Computed values

formula, space group, method, result, observed
monoclinic Mg3Zn2O5, No. 12, PBE+U+D3(BJ), calculated largest E_g near the Fermi energy 2.656 eV; calculated E_LUMO − E_HOMO 2.656 eV, -
YB2C2, P4/mbm, r2SCAN, length of lattice vector a 5.333 angstrom; lattice constant c 3.588 angstrom; crystallographic density D_x 4.378 g/cm³; mean NN distance 1.752 angstrom; average distance between Y and its 16 nearest neighbours 2.713 angstrom, "a = 5.351, c = 3.561 Å (powder X-ray diffraction)"